Simulation summary

| Formula | Space group | Case | Functional | Remark | low-frequency dielectric constant | measured |
|---|---|---|---|---|---|---|
| YAlN2 (yttrium aluminum nitride) | #156 | - | PBEsol | - | 12.4 | - |
| InAl4N5 | R-3m | -2.25% biaxial strain in the (0001) plane | PBEsol | - | 19.6 | - |
| rutile GeO2 | - | - | PBE | doubtful | 15.6 | static permittivity 14.5 (single crystal, in the basal plane, infrared reflectance) |
| rutile (TiO2) | - | uniaxially strained by -2.4% along [001], zero transverse strain | r²SCAN | - | 155.5 | unstrained TiO2 (rutile, P42/mnm): static permittivity 85 (microwave substrate) |
| ordered AlP0.75As0.25 | #38 | uniaxially strained by +2.4% along [010], zero transverse strain | PBEsol | doubtful | 10.9 | - |
| matlockite-type BaFI | #129 | -1.5% uniaxial deformation along [110] | PBE | - | 9.5 | unstrained BaFI (P4/nmm): static permittivity 8.8 |
| fluorite-type SrCl2 | - | - | r2SCAN+D3(BJ) | - | 7.1 | static permittivity 9.19 (298 K) |
| MgZnSSe | P3m1 | +0.8% uniaxial strain along [0001] | PBEsol | - | 8.4 | - |
| CaKCO3F | #187 | - | PBEsol | - | 8.4 | - |
| ZrCl4 | P2/c | - | PBE+D3(BJ) | - | 6.1 | - |
| AgBF4 | #63 | - | PBE | - | 6.1 | - |
| InGa2Al3N6 | P3m1 | - | PBE | doubtful | 10.3 | - |
| ZnO (zinc oxide) | - | uniaxially strained by +1% along [0001], zero transverse strain | PBE | doubtful | 11.4 | unstrained ZnO (wurtzite, P63mc): static permittivity 8.5 (averaged) |
| ordered Mg0.5Zn0.5Se | #156 | - | PBE | - | 9.0 | - |
| α-AlCuCl4 | - | shear strain of +4.5% between the [001] and [110] directions | PBEsol | - | 4.6 | - |
| SrHfO3 (strontium hafnium oxide) | #74 | +0.5% uniaxial deformation along [100] | PBEsol | - | 33.4 | unstrained SrHfO3 (Pnma): static permittivity 19 (approximate value) |
| γ-CuI | F-43m | - | PBE | doubtful | 8.1 | static permittivity 6.5 |
| CaFCl | #194 | biaxially strained by -1% in the (11-20) plane | PBE | - | 33.6 | - |
| hexagonal GaInO3 | - | (0001) plane strained biaxially by +2%, remaining dimensions unchanged | PBEsol | - | 13.8 | - |
| GaPSe4 | #82 | (001) plane strained biaxially by -3.6%, remaining dimensions unchanged | PBE | - | 10.9 | - |
| AlN (aluminum nitride) | - | (0001) plane strained biaxially by +1.5%, remaining dimensions unchanged | r2SCAN+D3(BJ) | - | 8.4 | unstrained AlN (hexagonal, P63mc): static permittivity 8.5 |
| Al2PAs | P213 | - | PBE | doubtful | 17.6 | - |
| B1 RbF | - | - | PBE | - | 7.2 | static permittivity 5.99 (4.2 K) |
| KNbS3 (potassium niobium sulfide) | #160 | - | PBEsol | - | 37.8 | - |